Computed values

Formula; Symmetry; System; Theory; Remark; Result; measured
ZnIr2S4; Fd-3m, cubic; -; LDA; -; volume 17.3 Å³/atom; -
MgCuPdAu; Pmmm, orthorhombic; -; r2SCAN; -; "density of states within about 0.2 eV of the Fermi energy 0.210 states/eV per atom; average electron speed at the Fermi level 8.286 10⁵ m/s; intraband plasma frequency ω_p (isotropic average) 5.772 eV; product of resistivity and electron mean free path, averaged over directions 15.76 10⁻¹⁶ Ω m²"; -
ordered Cs0.5Rb0.5Ga0.5In0.5O2; P2/m, monoclinic; -; SevenNet-0 (machine-learned potential); without LO-TO splitting; highest phonon wavenumber at q = 0 (without LO–TO splitting) 471 1/cm; -
TiW; P4/nmm, tetragonal; -; r2SCAN; -; "elastic constant C13 131.8 GPa; elastic constant C33 236.8 GPa; elastic constant C44 61.39 GPa; VRH Poisson's ratio 0.333; polycrystalline longitudinal sound velocity 4.840 km s⁻¹; polycrystalline shear wave velocity 2.421 km s⁻¹"; -
cinnabar-type mercury telluride; -; ε_biax = +1% in the (11-20) plane; PET-OMAD-S (machine-learned potential); -; volume 30.2 Å³/atom; unstrained HgTe (F-43m): volume 34.01 Å³/atom (diffraction)
dicalcium silicate; P2_1/m, monoclinic; -; rigid-ion Morse (force field); doubtful; volume 13.2 Å³/atom; Ca2SiO4 (P21/c): volume 12.36 Å³/atom (diffraction)
ordered In2As0.5P0.5Bi; I-4, tetragonal; ε_biax = +1.5% in the (001) plane, all other strains zero; PET-MAD-S 1.6 (machine-learned potential); -; frequency of the lowest Γ-point optical mode (negative values denote imaginary frequencies) 38.58 1/cm; -
RbHgAlF6; P312, trigonal; -; HSE06; -; formation energy -2.83 eV atom⁻¹; -